First-principles data

crystal & space group & system & method & result & expt. \\
\hline
HfCs$_2$O$_3$ & Cmc2$_1$, No. 36 & - & r²SCAN & r2SCAN high-frequency relative permittivity 2.83 & - \\
CrVO4-type indium orthophosphate & - & (112) face & band alignment in G0W0 (on r2SCAN's bands) & ionisation potential of the most stable crystal face from one-shot GW 10.10 eV; G0W0 electron affinity of the most stable surface 4.38 eV & - \\
CaF2-type cobalt disilicide & - & - & r²SCAN & elongation of the Wulff shape 1; equilibrium crystal shape (ECS) flatness 1; fraction of the Wulff shape covered by the predominant {hkl} family 62 %; weighted surface energy of the Wulff shape 1.77 J/m^2; formation energy of a 5 nm nanoparticle -0.219 eV atom⁻¹; sphericity (Wulff construction) 0.91 & - \\
Zr8N7 & C2/m & - & GGA-PBEsol & incompressibility 242 GPa & - \\
NbSiSb & P4/nmm, No. 129 & - & r²SCAN & volume 18.3 Å³ per atom & - \\
Co$_2$(HPO$_2$S)(HPO$_3$)·2H$_2$O & Pca2$_1$, No. 29 & - & r2SCAN+rVV10 & density 2.71 g/cc; decomposition energy (negative if stable) 116 meV atom⁻¹; cohesive energy (E$_{coh}$) 4.26 eV atom⁻¹ & - \\
aluminium arsenide (AlAs) & - & - & HSE & calculated lowest direct bandgap 2.93 eV; calculated E$_g$ (with SOC) 1.98 eV & smallest direct gap = 2.95 eV (cubic), band gap = 2.1 eV (zinc blende, photoresponse of surface barrier contact) \\
In$_7$Ag$_{16}$SbB$_8$S$_{32}$ & I-4, No. 82 & - & HSEsol & calculated E$_g$ (with SOC) 1.51 eV; density 4.94 g/cc; decomposition energy (negative if stable) 31 meV atom⁻¹ & - \\